Computed values

CoCuAl [Pm], at 2.5 GPa
functional: PBE
magnetization M: 0.18 μ_B/atom

CoMnB2 [Pmn2_1], under uniaxial strain of +2.4% in the [001] direction
functional: WC
magnetization M: 0.49 μ_B/atom
lab value: unstrained Co0.5Mn0.5B (alloy, Pnma): saturation moment per atom 0.4245 μB (VSM)

MnMgS2 [Cm]
functional: PBEsol
remark: not the ground state
magnetization M: 1.25 μ_B/atom

Ga2Cr4Gd [P4_2/mnm]
functional: PBE+U
magnetization M: 1.08 μ_B/atom

CuCo2Ni [Pmm2], +2.25% shear strain between [100] and [001]
functional: PBE
magnetization M: 1.02 μ_B/atom

GaCuFeCr [P4mm]
functional: LAK
magnetization M: 0.00 μ_B/atom

Li6CoCl8 [Fm-3m], -0.8% biaxial strain in the (111) plane
functional: PBE
magnetization M: 0.20 μ_B/atom

FeAlNi2 [P4/mmm], at the lattice parameters of Ni2MnFe
functional: PW91
magnetization M: 0.83 μ_B/atom

RhCo3 [Pmm2], +1.5% uniaxial strain along [001]
functional: PBE
magnetization M: 1.42 μ_B/atom

NdS [Fm-3m], +2% (001) biaxial strain
functional: PBEsol
magnetization M: 1.86 μ_B/atom

spinel Ni2MnO4
functional: PBEsol
remark: not the ground state; doubtful
magnetization M: 0.77 μ_B/atom

Pb2MnSr [I4/mmm]
functional: PBE
remark: not the ground state
magnetization M: 0.93 μ_B/atom

monoclinic double perovskite CoPb2TeO6 [P2_1/c]
functional: PBE+U
magnetization M: 0.00 μ_B/atom

antiperovskite ZnMn3C, ferromagnetic configuration
functional: TPSS
magnetization M: 1.41 μ_B/atom
lab value: ZnMn3C (cubic perovskite, Pm-3m): saturation moment per atom 0.942 μB (ferromagnetic cubic phase, extrapolated from 231 K)

PdCrO2 [C2/m], -1.5% biaxial strain in the (010) plane
functional: PBE
magnetization M: 0.00 μ_B/atom

FeLuSr2O5 [Ima2]
functional: PBE+U
magnetization M: 0.00 μ_B/atom

CrNaSe2 [C2/m], 2 GPa
functional: PBE
remark: not the ground state
magnetization M: 0.00 μ_B/atom
lab value: CrNaSe2 (R-3m) at ambient pressure: saturation moment per atom 0.75 μB (single crystal, in a saturating field, 2 K, SQUID magnetometry)

NiMnP [P-62m], +0.8% (10-10) biaxial strain
functional: PBEsol
magnetization M: 0.75 μ_B/atom

FeSrNO2 [P4/mmm], -1% (001) biaxial strain
functional: PBEsol
magnetization M: 0.46 μ_B/atom

PtCo3Rh [R3m], +1.6% (0001) biaxial strain
functional: LDA (VWN)
magnetization M: 1.15 μ_B/atom

L12 Ni3Cu, 4 GPa
functional: PBEsol
remark: doubtful
magnetization M: 0.36 μ_B/atom

Hf3WFe8 [P3m1]
functional: PBE
magnetization M: 0.96 μ_B/atom

FeMn3Si4 [R3]
functional: PBE
magnetization M: 0.38 μ_B/atom

cubic Ni4N
functional: PBEsol
magnetization M: 0.28 μ_B/atom